Calculated properties

[HSE06] Ag6BiS8Sb (P-42m): calculated VBM–CBM gap = 0.26 eV
[HSE06] AsB6Li9 (P63/mcm): calculated VBM–CBM gap = 0.00 eV
[DD-r²SCANH with spin-orbit coupling] rutile O2Sn: calculated VBM–CBM gap = 3.97 eV; vs expt.: band gap 3.8 eV (rutile, powder, UV-vis-NIR diffuse reflectance)
[HSE06] O5RaSn2 (P21/c): calculated VBM–CBM gap = 4.01 eV
[r²SCAN+rVV10] Cu3VO4 (I-42m): calculated VBM–CBM gap = 0.40 eV; vs expt.: optical gap 1.17 eV (roughly, at an unstated temperature, by diffuse reflectance, on a powder)
[HSE06] K3ReO5 (P3121): calculated VBM–CBM gap = 4.39 eV
[r2SCAN] YHf2Zr10C8O8 (R-3m): calculated VBM–CBM gap = 0.00 eV
[r2SCAN] Ca12Te4O25 (P1): calculated VBM–CBM gap = 3.46 eV
[HSE06] Al3S6Y (P4/ncc): calculated VBM–CBM gap = 3.97 eV
[r2SCAN] WCoB (Pnma): calculated VBM–CBM gap = 0.00 eV
[DD-r²SCANH with spin-orbit coupling] AsNbO5 (Pna21): calculated VBM–CBM gap = 5.48 eV
[HSE06] Mg3Te4Zn (Pmn21): calculated VBM–CBM gap = 3.04 eV
[HSE06] O8Ti3Zr (P2/c): calculated VBM–CBM gap = 4.61 eV
[r2SCAN] La3NO5Th (P21/m): calculated VBM–CBM gap = 2.58 eV
[r²SCAN+rVV10] IrSnTe (P21/c): calculated VBM–CBM gap = 0.67 eV
[HSEsol] NaPt2Au3O6 (C2/m): calculated VBM–CBM gap = 1.01 eV